B2 HfPt (Pm-3m): theory against experiment

Volume
- calculated, MACE-MPA-0 (machine-learned potential): 18.53 Å³/atom
- calculated, CHGNet 0.3.0 (machine-learned potential): 18.47 Å³/atom
- calculated, r2SCAN+rVV10: 18.01 Å³/atom
- calculated, PBE: 18.5 Å³/atom
- calculated, PBEsol: 17.88 Å³/atom
- calculated, rSCAN: 18.1 Å³/atom
- calculated, RPBE: 18.88 Å³/atom
- calculated, PET-OMat-S (machine-learned potential): 18.41 Å³/atom
- calculated, r2SCAN: 18.17 Å³/atom
- calculated, LDA: 17.41 Å³/atom
- calculated, PW91: 18.53 Å³/atom
- expt.: 16.85 Å³/atom (diffraction)

Lattice constant a
- calculated, PBE: 3.327 Å
- calculated, PBEsol: 3.295 Å
- expt.: 3.23 Å (diffraction)
- expt.: 3.362 Å (CsCl type)